Simulation summary

[MACE-MPA-0 (machine-learned potential)] Nb2O5 in #55: volume = 17.7 Å³ per atom; vs measured: Nb2O5 (C2/c): volume 11.91 Å³/atom (diffraction)